Q: What does AM05 give for Ga2 Zn1 Zr1 (P4/mmm, No. 123)?
A: The E$_{form}$ is -0.55 eV atom⁻¹.

Task: estimate the DFT (LDA) result for Cd1 Ti3 Zn2 (Cmmm, No. 65) (remark: doubtful: it includes the strain energy of another functional's geometry).
Answer: E$_{form}$ -0.11 eV atom⁻¹

Q: What does DFT-HSE06 give for PbSnAs2 (I-42d) (on the lattice of CdSnAs2)?
A: The electronic DOS in a window of about ±0.2 eV centered on the Fermi energy is 0.188 states/eV per atom.

Task: estimate the DFT-PBEsol result for C1 N2 Ta2 W1 (Cm, No. 8) (remark: doubtful).
Answer: electrical resistivity at 300 K 21.3 μΩ cm

Q: What does PBE0-1/3 give for Ag1 Cd1 Cu1 Ge1 S4 (I$\bar{4}$, No. 82)?
A: The atomic volume is 21.4 Å³/atom.

Task: estimate the MS2 result for K2PtH4 (I4/mmm).
Answer: calculated minimum direct band gap 2.803 eV

Task: estimate the DFT (LDA) result for VTaGe4 (C2/m) (at 10 GPa).
Answer: electronic DOS in a window of about ±0.2 eV centered on the Fermi energy 0.325 states/eV per atom

In the lab, AgInTe2 (I-42d) shows a highest zone-centre phonon of 168 cm⁻¹ (far-infrared reflectivity).
Q: What does DFT-PBEsol give for silver indium telluride (R3m, No. 160) (remark: without LO-TO splitting)?
A: The maximum zone-center phonon frequency (no LO-TO splitting) is 179 cm-1.

Task: estimate the rVV10 result for PtNbSe4 (P2/m) (remark: without LO-TO splitting).
Answer: maximum zone-center phonon frequency (no LO-TO splitting) 221 cm-1

Task: estimate the SevenNet-0 (machine-learned potential) result for HfZr3V4Sn4 (Amm2) (remark: doubtful: it relaxed to a cell whose proportions differ from the given one's by over 8%).
Answer: E$_{form}$ -0.29 eV atom⁻¹

Q: What does rVV10 give for Au2 F8 Mg1 (C2/m, No. 12) (-1.5% (001) biaxial strain) (remark: without LO-TO splitting)?
A: The maximum zone-center phonon frequency (no LO-TO splitting) is 589 cm-1.

Q: What does r2SCANh+SOC give for Ga1 In4 P3 Sb2 (R3m, No. 160)?
A: The calculated minimum direct band gap is 0.283 eV.